With PBEsol, we obtain for zinc-blende gallium(III) antimonide an atomic volume of 29 Å3/atom.

Calculations on In2AlP3 (I-4m2) with PBE yield an atomic volume of 24 Å3/atom.

Measurements on unstrained C (Fd-3m) find a volume of 5.67 Å³/atom (303 K, diffraction). Calculations on cubic diamond (carbon) (+1.6% (001) biaxial strain) with r2SCAN yield an atomic volume of 6 Å3/atom.

Experimentally, GeS (Pnma) has a volume of 20.48 Å³/atom (diffraction). Calculations on GeS (P-6m2) with revTPSS yield an atomic volume of 18 Å3/atom.